Calculated properties

C15 ZrFe$_2$ by HSE06+D3 => elastic constant C33 240 GPa, elastic constant C44 81.3 GPa, elastic constant C66 81.3 GPa
Tl$_2$Cd$_2$(SO$_4$)$_3$ (space group No. 198) by vdW-DF-cx => elastic constant C33 63.8 GPa, elastic constant C44 19.6 GPa, elastic constant C66 19.6 GPa [experiment: C44 19.5 GPa (I (cubic), single crystal, Brillouin scattering)]
rhodochrosite (MnCO₃) by LDA => elastic constant C33 135 GPa, elastic constant C44 47.8 GPa, elastic constant C66 68.2 GPa [experiment: C33 133 GPa (Brillouin scattering), C44 44.5 GPa (Brillouin scattering), C66 66 GPa (Brillouin scattering)]
LiIn (space group Fd-3m) by HSE06 => elastic constant C33 49.9 GPa, elastic constant C44 38.0 GPa, elastic constant C66 38.0 GPa [experiment: C44 26.66 GPa (single crystal, 293 K, ultrasonic)]
cubic EuTiO$_3$ by r²SCANh => elastic constant C33 373 GPa, elastic constant C44 117 GPa, elastic constant C66 117 GPa [experiment: C44 116.3 GPa (cubic perovskite, single crystal, 288 K, resonant ultrasound spectroscopy)]
szomolnokite (FeSO$_4$·H$_2$O) (space group No. 15) by B3LYP => elastic constant C33 62.6 GPa, elastic constant C44 23.3 GPa, elastic constant C66 32.5 GPa
rock salt CaTe (space group No. 225) by r²SCAN+rVV10 => elastic constant C33 96.4 GPa, elastic constant C44 20.8 GPa, elastic constant C66 20.8 GPa
hcp Co (space group P63/mmc) by r²SCAN0 => elastic constant C33 247 GPa, elastic constant C44 74.7 GPa, elastic constant C66 95.6 GPa [experiment: C33 358.1 GPa (hcp, single crystal, 298 K), C44 75.3 GPa, C66 70.6 GPa (hexagonal, single crystal, 298 K)]
ilmenite-type MgSiO$_3$ by PBE => elastic constant C33 334 GPa, elastic constant C44 91.5 GPa, elastic constant C66 139 GPa [experiment: C33 382 GPa (ilmenite structure, 298 K), C44 106 GPa (ilmenite, single crystal), C66 152 GPa (ilmenite, single crystal)]
AlB2-type TiB$_2$ (space group No. 191) by rVV10 => elastic constant C33 437 GPa, elastic constant C44 256 GPa, elastic constant C66 287 GPa [experiment: C33 440 GPa (single crystal), C44 250 GPa (hexagonal, single crystal, 298 K), C66 302.7 GPa (resonant ultrasound spectroscopy)]
cubic BaTiO$_3$ by r²SCAN+rVV10 => elastic constant C33 327 GPa, elastic constant C44 135 GPa, elastic constant C66 135 GPa [experiment: C44 119 GPa (cubic)]
hcp Cd by r2SCAN => elastic constant C33 38.3 GPa, elastic constant C44 15.9 GPa, elastic constant C66 39.9 GPa [experiment: C33 51.3 GPa (hexagonal, single crystal, 293 K, ultrasonic), C44 18.5 GPa (hexagonal, single crystal, 293 K, isothermal), C66 37.74 GPa (single crystal, 300 K)]